Calculated properties

SevenNet-0+D3(BJ) (machine-learned potential) gives Sr2ZnTeO6 (C2/m) a shear modulus (Hill average) of 36.07 GPa, a Young's modulus (Hill average) of 98.50 GPa, a Poisson's ratio (Hill average) of 0.365, a longitudinal speed of sound in a polycrystal of 5.296 km/s, a transverse speed of sound in a polycrystal of 2.441 km/s and an elastic Debye temperature of 350.6 K. optB86b-vdW gives zinc-blende AlSb a shear modulus (Hill average) of 28.38 GPa, a Young's modulus (Hill average) of 72.00 GPa, an elastic constant C11 of 77.96 GPa, an elastic constant C12 of 38.73 GPa and an elastic constant C44 of 36.36 GPa. Experimentally, it has a shear modulus of 32.5 GPa (isotropic average), a Young's modulus of 79.4 GPa (zincblende, isotropic polycrystal average), a C11 of 87.69 GPa (zinc blende, 300 K), a C12 of 43.41 GPa (single crystal, 298 K) and a C44 of 41 GPa. MACE-MPA-0+D3(BJ) (machine-learned potential) predicts that BiAsSTe2 (R3m) has a shear modulus (Hill average) of 12.58 GPa, a Young's modulus (Hill average) of 30.34 GPa, an elastic constant C11 of 63.04 GPa, an elastic constant C12 of 17.14 GPa, an elastic constant C13 of 8.64 GPa and an elastic constant C33 of 11.71 GPa. GGA-PBE predicts that ordered Hf0.5Zr0.5O2 (I-4m2) has a shear modulus (Hill average) of 44.94 GPa, a Young's modulus (Hill average) of 124.4 GPa, an elastic constant C11 of 331.3 GPa, an elastic constant C12 of 101.8 GPa and an elastic constant C13 of 136.3 GPa. MACE-MPA-0 (machine-learned potential) gives Pd3Al7 (Im-3m) a shear modulus (Hill average) of 43.32 GPa, a Young's modulus (Hill average) of 115.9 GPa, an elastic constant C11 of 200.1 GPa, an elastic constant C12 of 78.57 GPa and an elastic constant C44 of 34.46 GPa. PET-OMat-S (machine-learned potential) gives Ti2RuNiSi2 (R-3m) a shear modulus (Hill average) of 42.13 GPa, a Young's modulus (Hill average) of 115.1 GPa, an elastic constant C11 of 183.8 GPa, an elastic constant C12 of 132.4 GPa, an elastic constant C13 of 109.7 GPa and an elastic constant C33 of 214.2 GPa. MACE-MPA-0 (machine-learned potential) predicts that LuTaO4 (Pc) has a shear modulus (Hill average) of 63.26 GPa, a Young's modulus (Hill average) of 166.2 GPa, a Poisson's ratio (Hill average) of 0.314, a longitudinal speed of sound in a polycrystal of 4.973 km/s, a transverse speed of sound in a polycrystal of 2.590 km/s and an elastic Debye temperature of 373.6 K. MACE-MPA-0 (machine-learned potential) gives NaLaRu2O6 (Imm2) a shear modulus (Hill average) of 40.71 GPa, a Young's modulus (Hill average) of 112.9 GPa, a Poisson's ratio (Hill average) of 0.386, a longitudinal speed of sound in a polycrystal of 5.887 km/s, a transverse speed of sound in a polycrystal of 2.533 km/s and an elastic Debye temperature of 371.8 K. PET-MAD-S 1.6 (machine-learned potential) predicts that LiAg2Al (Fm-3m) has a shear modulus (Hill average) of 37.10 GPa, a Young's modulus (Hill average) of 95.99 GPa, an elastic constant C11 of 100.0 GPa, an elastic constant C12 of 66.26 GPa, an elastic constant C44 of 62.40 GPa and a Poisson's ratio (Hill average) of 0.294. GGA-PBE gives ordered Sc0.75Al0.25N (I4/mmm) a shear modulus (Hill average) of 154.3 GPa, a Young's modulus (Hill average) of 370.0 GPa, an elastic constant C11 of 366.6 GPa, an elastic constant C12 of 110.0 GPa and an elastic constant C13 of 124.5 GPa. MACE-MPA-0 (machine-learned potential) predicts that Mn3CoO4 (R-3m) has a shear modulus (Hill average) of 59.46 GPa, a Young's modulus (Hill average) of 159.9 GPa, an elastic constant C11 of 259.0 GPa, an elastic constant C12 of 133.5 GPa, an elastic constant C13 of 116.5 GPa and an elastic constant C33 of 290.7 GPa. PET-OMAD-S (machine-learned potential) gives Lu4IrAuAg2 (R-3m) a shear modulus (Hill average) of 35.94 GPa, a Young's modulus (Hill average) of 96.31 GPa, an elastic constant C11 of 152.1 GPa, an elastic constant C12 of 78.05 GPa, an elastic constant C13 of 70.31 GPa and an elastic constant C33 of 161.8 GPa. PET-OMAD-S (machine-learned potential) gives AlN (Fm-3m) a shear modulus (Hill average) of 221.6 GPa, a Young's modulus (Hill average) of 514.4 GPa, an elastic constant C11 of 441.3 GPa, an elastic constant C12 of 158.5 GPa and an elastic constant C44 of 299.4 GPa. When AlN (P63mc) is measured, the shear modulus is 131 GPa (ceramic, average over several tests, plate impact tests) and the Young's modulus is 320 GPa (ceramic, 170 W/m/K grade substrate). GGA-PBEsol predicts that SrCaSn2O6 (Fm-3m) has a shear modulus (Hill average) of 91.77 GPa, a Young's modulus (Hill average) of 231.2 GPa, an elastic constant C11 of 316.2 GPa, an elastic constant C12 of 82.20 GPa and an elastic constant C44 of 77.96 GPa. PET-OMat-S (machine-learned potential) gives Ba2FeNbO6 (P4/mmm) (remark: not the ground state) a shear modulus (Hill average) of 87.40 GPa, a Young's modulus (Hill average) of 216.7 GPa, an elastic constant C11 of 273.3 GPa, an elastic constant C12 of 88.93 GPa, an elastic constant C13 of 86.32 GPa and an elastic constant C33 of 195.3 GPa. SevenNet-l3i5 (machine-learned potential) gives Ni4Cd3Si3 (Pm) a shear modulus (Hill average) of 36.43 GPa and a Young's modulus (Hill average) of 97.45 GPa. r2SCAN+D3(BJ) gives CdI2-type MgI2 a shear modulus (Hill average) of 10.51 GPa, a Young's modulus (Hill average) of 26.13 GPa, an elastic constant C11 of 50.08 GPa, an elastic constant C12 of 13.64 GPa and an elastic constant C13 of 5.27 GPa. GGA-PBEsol predicts that NaInRe2O8 (I-4) has a shear modulus (Hill average) of 5.47 GPa, a Young's modulus (Hill average) of 15.18 GPa, an elastic constant C11 of 35.23 GPa, an elastic constant C12 of 15.29 GPa and an elastic constant C13 of 16.35 GPa. MACE-MPA-0 (machine-learned potential) gives diamond cubic Si (Fd-3m) a shear modulus (Hill average) of 49.18 GPa, a Young's modulus (Hill average) of 124.0 GPa, an elastic constant C11 of 127.3 GPa, an elastic constant C12 of 65.86 GPa, an elastic constant C44 of 67.38 GPa and a Poisson's ratio (Hill average) of 0.261. When it is measured, the shear modulus is 68.9 GPa, the Young's modulus is 160 GPa (300 K, nominal value), the C11 is 166 GPa (diamond, ultrasonic wave propagation), the C12 is 63.9 GPa (diamond, single crystal, pure), the C44 is 79.56 GPa (cubic, single crystal) and the Poisson's ratio is 0.22 (polycrystal, polysilicon). PET-OMAD-S+D3(BJ) (machine-learned potential) gives GeSi5C6 (P3m1) a shear modulus (Hill average) of 170.9 GPa, a Young's modulus (Hill average) of 405.0 GPa, an elastic constant C11 of 462.8 GPa, an elastic constant C12 of 116.8 GPa, an elastic constant C13 of 63.29 GPa and an elastic constant C33 of 515.9 GPa. SevenNet-l3i5 (machine-learned potential) predicts that ordered Ge0.125Si0.875 (Pmm2) has a shear modulus (Hill average) of 46.13 GPa, a Young's modulus (Hill average) of 118.0 GPa, a Poisson's ratio (Hill average) of 0.279, a Vickers hardness (empirical estimate) of 6.965 GPa, a longitudinal speed of sound in a polycrystal of 7.481 km/s and a transverse speed of sound in a polycrystal of 4.144 km/s. PET-MAD-S 1.6 (machine-learned potential) predicts that ZrNF (F-43m) has a shear modulus (Hill average) of 59.86 GPa, a Young's modulus (Hill average) of 164.4 GPa, an elastic constant C11 of 433.3 GPa, an elastic constant C12 of 106.5 GPa, an elastic constant C44 of 25.79 GPa and a Poisson's ratio (Hill average) of 0.373. EAM (force field) gives L11 CoPt (R-3m) a shear modulus (Hill average) of 67.27 GPa, a Young's modulus (Hill average) of 184.2 GPa, an energy relative to the P4/mmm structure of 41.17 meV/atom, a Poisson's ratio (Hill average) of 0.369, a longitudinal speed of sound in a polycrystal of 4.453 km/s and a transverse speed of sound in a polycrystal of 2.029 km/s. Measurements on CoPt (phase not stated) find a Young's modulus of 196.13 GPa (tempered after quenching, partly ordered). PET-OMat-S (machine-learned potential) gives PbCrO2 (P4/mmm) a shear modulus (Hill average) of 40.22 GPa, a Young's modulus (Hill average) of 107.3 GPa, a highest zone-centre vibration of the computed cell of 594.1 cm⁻¹ and a Poisson's ratio (Hill average) of 0.335. LAK gives NbBi (I4_1md) (remark: doubtful) a shear modulus (Hill average) of 35.37 GPa, a Young's modulus (Hill average) of 94.80 GPa, an elastic constant C11 of 151.2 GPa, an elastic constant C12 of 96.18 GPa, an elastic constant C13 of 67.58 GPa and an elastic constant C33 of 132.5 GPa. MACE-MPA-0 (machine-learned potential) predicts that WAs (I4_1md) has a shear modulus (Hill average) of 85.74 GPa, a Young's modulus (Hill average) of 225.9 GPa, an elastic constant C11 of 350.4 GPa, an elastic constant C12 of 229.7 GPa, an elastic constant C13 of 135.2 GPa and an elastic constant C33 of 238.1 GPa. MACE-MPA-0 (machine-learned potential) predicts that V2CrAu (P4/mmm) (remark: doubtful: it relaxed to a cell whose proportions differ from the given one's by over 8%) has a shear modulus (Hill average) of 30.15 GPa, a Young's modulus (Hill average) of 84.77 GPa, an elastic constant C11 of 213.1 GPa, an elastic constant C12 of 110.9 GPa, an elastic constant C13 of 132.7 GPa and an elastic constant C33 of 174.4 GPa. MEAM (force field) gives fcc Ni a shear modulus (Hill average) of 85.06 GPa, a Young's modulus (Hill average) of 221.5 GPa, an elastic constant C11 of 262.2 GPa, an elastic constant C12 of 148.2 GPa, an elastic constant C44 of 111.3 GPa and a Poisson's ratio (Hill average) of 0.302. As measured, it has a shear modulus of 80 GPa, a Young's modulus of 210 GPa (fcc), a C11 of 247 GPa (fcc), a C12 of 150 GPa (rounded values), a C44 of 118 GPa (fcc, single crystal, 298 K) and a Poisson's ratio of 0.31 (fcc, 298 K). MACE-MPA-0 (machine-learned potential) predicts that Al6NP2As3 (P3m1) has a shear modulus (Hill average) of 27.62 GPa, a Young's modulus (Hill average) of 74.79 GPa, an elastic constant C11 of 107.5 GPa, an elastic constant C12 of 73.76 GPa, an elastic constant C13 of 60.71 GPa and an elastic constant C33 of 170.8 GPa. PET-OMat-S (machine-learned potential) predicts that Ba2MnFeO6 (P4/mmm) has a shear modulus (Hill average) of 74.48 GPa, a Young's modulus (Hill average) of 183.6 GPa, an elastic constant C11 of 227.8 GPa, an elastic constant C12 of 50.76 GPa, an elastic constant C13 of 70.95 GPa and an elastic constant C33 of 189.3 GPa. DFT-LDA gives CuAu-ordered GaP0.5As0.5 a shear modulus (Hill average) of 49.60 GPa, a Young's modulus (Hill average) of 123.1 GPa, an elastic constant C11 of 154.2 GPa, an elastic constant C12 of 28.01 GPa and an elastic constant C13 of 55.97 GPa. GFN1-xTB (tight binding) gives Ga3Al2P3As2 (R3m) a shear modulus (Hill average) of 34.29 GPa, a Young's modulus (Hill average) of 87.43 GPa, an elastic constant C11 of 117.2 GPa, an elastic constant C12 of 43.38 GPa, an elastic constant C13 of 34.71 GPa and an elastic constant C33 of 122.9 GPa.